Simulation summary

Ca2Ni5Zn12 [R-3m] by r2SCAN => heat of formation -0.25 eV per atom
Ag2Au6Sn [C2/m] by r2SCAN => heat of formation -0.03 eV per atom
Ba4AlIr2O10 [Cmc21] by r2SCAN => heat of formation -2.31 eV per atom
Mg4Cu2Ga3 [C2/m] by r2SCAN => heat of formation -0.12 eV per atom
SrMg2Au4Al [R-3m] by r2SCAN => heat of formation -0.59 eV per atom
PON [Cc] by r2SCAN => heat of formation -1.23 eV per atom [experimental value: PON (alloy, I-42d): formation enthalpy = -371.7 kJ/mol, or -1.284 eV/atom (298 K, high-temperature solution calorimetry in sodium molybdate melt)]
Ca2MgAu6 [P-3m1] by r2SCAN => heat of formation -0.60 eV per atom
CaY2Mg2 [Cmcm] by r2SCAN => heat of formation -0.05 eV per atom
Ba2Pt4Ge3Bi [P-4m2] by r2SCAN => heat of formation -0.74 eV per atom
HfTiAs [I4/mmm] by r2SCAN => heat of formation -0.99 eV per atom
Li6AgF12 [R-3] by r2SCAN => heat of formation -2.20 eV per atom
Ta4Nb3V [P4/mmm] by r2SCAN => heat of formation 0.01 eV per atom
RbSrSbS4 [P21/m] by r2SCAN+rVV10 => heat of formation -1.21 eV per atom
Ca3Mn2Cu2P4 [P-3m1] by r2SCAN => heat of formation -0.99 eV per atom
Co3Rh4 [I4/mmm] by r2SCAN => heat of formation 0.04 eV per atom
SrMg3Al [P21/m] by r2SCAN => heat of formation -0.09 eV per atom
Cu2SeS3 [Pm] by r2SCAN => heat of formation -0.16 eV per atom
Hg3PaSe2F6 [C2/m] by r2SCAN+rVV10 => heat of formation -2.31 eV per atom
Ca3MgPt3 [Cmcm] by r2SCAN => heat of formation -0.95 eV per atom
Hf2Mn3Fe [R-3m] by r2SCAN => heat of formation -0.14 eV per atom
Tl3Se2F [C2/c] by r2SCAN+rVV10 => heat of formation -0.84 eV per atom
SrScBi2 [R-3m] by r2SCAN+rVV10 => heat of formation -0.86 eV per atom
Cs2BaZn3F12 [R-3m] by r2SCAN => heat of formation -2.72 eV per atom
NbMnRu2 [Fm-3m] by r2SCAN => heat of formation -0.31 eV per atom